Computed values

| Compound | Space group | Case | Functional | Volume [Å³ per atom] | measured |
|---|---|---|---|---|---|
| GaSb2P3 | I-4m2, tetragonal | - | PET-OMAD-S (machine-learned potential) | 25 | - |
| CaPtGa | Pnma, orthorhombic | +1% uniaxial strain along [100] | PBEsol | 19 | unstrained CaPtGa (Pnma): volume = 20.14 Å³/atom (diffraction) |
| HfZr3Si2Ge2 | Pm, monoclinic | - | optB88-vdW | 18 | - |
| Ti2PdZn | P4/mmm, tetragonal | - | AM05 | 15 | - |
| Bi4CrAl7O18 | P2, monoclinic | - | PBE+U | 13 | - |
| ordered ZrS0.25Se1.75 | C2, monoclinic | - | PBE | 36 | - |
| YTaO2S2 | R-3m | - | PBEsol | 15 | - |
| Ge3Si3N8 | R3 | -1.2% biaxial strain in the (10-10) plane | MACE-MPA-0 (machine-learned potential) | 11 | - |
| KScTi2O6 | P4/mmm, tetragonal | - | PBEsol | 11 | - |
| Sr7MnIr2O12 | R32 | - | PBE+U | 15 | - |
| SnCdO2 | P21/m | - | r²SCAN+rVV10 | 17 | - |
| Co3Zn2O8 | P6_3mc, hexagonal | - | SevenNet-0+D3(BJ) (machine-learned potential) | 10 | - |